Calculated properties

crystal  symmetry  system  experiment  method  remark  result
CdGePBi  R3m  -  -  PBEsol  -  lowest zone-centre optic mode frequency (negative when imaginary) 18.51 cm⁻¹
BaReSbBi  I4/mmm  -  -  PW91  doubtful  average DOS within approximately ±0.2 eV of the Fermi level 0.721 states/eV per atom
MgHg3Zn2S6 (magnesium mercury zinc sulfide)  P3m1  uniaxial [0001] strain of -0.75%  -  HSE06@PBE  -  calculated E_g^dir 1.249 eV
Ca-Zn compound CaZn2  Imma  -  formation enthalpy = -22.5 kcal/mol (298 K)  PBEsol  -  formation energy per atom -0.28 eV atom⁻¹
CuAlCr4S8 (copper aluminum chromium sulfide)  F-43m  ε_biax = +0.75% in the (001) plane  -  PBE0  -  calculated VBM–CBM gap 2.23 eV
ordered Al0.5In0.5N  P-4m2  -  -  revPBE  -  average volume per atom 13.4 Å^3/atom
In3GaH12  R-3m  -  -  r2SCAN  -  directional harmonic mean hole mass ⟨1/m_h*⟩⁻¹ 0.390 mₑ; Hill shear modulus 24.14 GPa; Young's modulus E in the Hill approximation 57.08 GPa; C11 64.64 GPa; C12 14.25 GPa
MnSnO3 (manganese tin oxide)  R3c  ε_biax = -4.5% in the (0001) plane  -  PBEsol  -  strain perpendicular to the (0001) plane 5.465 %
InGaP2  P3m1  +1% uniaxial strain along [0001]  unstrained InGaP2 (alloy, F-43m): band gap = 1.9 eV (295 K)  GW (G0W0 from PBE)  -  calculated E_g^dir 1.260 eV
δ-NbN  -  -  shear modulus = 165 GPa (Voigt average of elastic constants measured by neutron scattering), Young's modulus = 400 GPa (sound velocity), C11 = 608 GPa (295 K, neutron scattering), C12 = 134 GPa (295 K, neutron scattering), C44 = 117 GPa (295 K, neutron scattering), Poisson's ratio = 0.26 (sound velocity)  MACE-MPA-0 (machine-learned potential)  -  Hill shear modulus 63.74 GPa; Young's modulus E in the Hill approximation 179.8 GPa; C11 635.3 GPa; C12 184.8 GPa; C44 17.09 GPa; ν_VRH 0.410
Sc2NbVGa4Sb4  C222  -  -  rSCAN  -  average DOS within approximately ±0.4 eV of the Fermi level 0.469 states/eV per atom
rock-salt ScP  Fm-3m  -  -  PBEsol  without LO-TO splitting  highest Γ-point phonon frequency 323 cm⁻¹